At the OFR2 level, ordered In0.5Al1.5NAs in Cmm2 (remark: doubtful: it relaxed to a cell whose proportions differ from the given one's by over 8%) shows a ΔE_f of -0.52 eV/atom.

At the PBEsol level, tetragonal TaNaO3 shows a ΔE_f of -2.72 eV/atom. Measurements on TaNaO3 (orthorhombic perovskite, Pnma) find a formation enthalpy of -1378 kJ/mol (powder, 298 K, oxide melt solution calorimetry with thermochemical cycle).

At the r2SCAN level, CrTi4N5 in R-3m shows a ΔE_f of -1.74 eV/atom.

According to SevenNet-0 (machine-learned potential), Pd3Sc4 in R-3m has a ΔE_f of -0.76 eV/atom.

According to SevenNet-0 (machine-learned potential), MgB2SiN4 in I-42m has a ΔE_f of -0.82 eV/atom.

According to BEEF-vdW, YCo2In in P63/mmc has a ΔE_f of -0.09 eV/atom.

At the PBEsol level, ordered In0.5Al0.5P0.25As0.75 in P3m1 shows a ΔE_f of -0.31 eV/atom.

According to AM05, AlAuV4Ge2 in P-6m2 (remark: doubtful: it includes the strain energy of another functional's geometry) has a ΔE_f of -0.01 eV/atom.

According to r2SCAN, NbTaS5 in Pm has a ΔE_f of -0.75 eV/atom.

At the MACE-MPA-0 (machine-learned potential) level, KHSeO3 in P-1 shows a ΔE_f of -1.36 eV/atom. In experiments on KHSeO3 (phase not stated), the formation enthalpy is -773.49 kJ/mol (polycrystal, 298.15 K, solution calorimetry).

According to TM, TaB3 in R-3m has a ΔE_f of -0.54 eV/atom.

According to RPA@r²SCAN, Mo6SnPb in Pm-3 has a ΔE_f of 0.18 eV/atom.